DFT results

Crystal  Symmetry  Method  Result  expt.
Ag3Ca3As2P  P-62c  PET-OMat-S (machine-learned potential)  formation energy from the elements -0.77 eV per atom  -
rock-salt PbSe  -  PET-MAD-S 1.6 (machine-learned potential)  modulus of rigidity (Hill average) 21.88 GPa; Hill-averaged Young's modulus 56.88 GPa; C11 111.3 GPa; C12 15.37 GPa; C44 12.13 GPa; isotropic Poisson ratio (VRH) 0.300  shear modulus 26.2 GPa (isotropic average of measured elastic constants), Young's modulus 65.2 GPa (rock salt, ultrasonic sound velocity), C11 123.7 GPa (rock salt, 298 K), C12 19.3 GPa (300 K), C44 15.9 GPa (300 K), Poisson's ratio 0.291 (isotropic average of measured elastic constants)